{"compound": "thortveitite-type indium disilicate", "method": "DFT-HSE06", "calculated smallest direct gap [eV]": 4.79}
{"compound": "Ag3PS4 (silver thiophosphate)", "space_group": "Pmn21, No. 31", "method": "DFT-HSE06", "calculated smallest direct gap [eV]": 2.21, "calculated SOC-corrected band gap [eV]": 2.20, "D_calc [g/cm^3]": 4.56, "energy relative to the most stable decomposition products [meV atom⁻¹]": -30, "experimental value": "optical gap = 2.43 eV (at room temperature, by diffuse reflectance), band gap = 2.43 eV (powder, diffuse reflectance)"}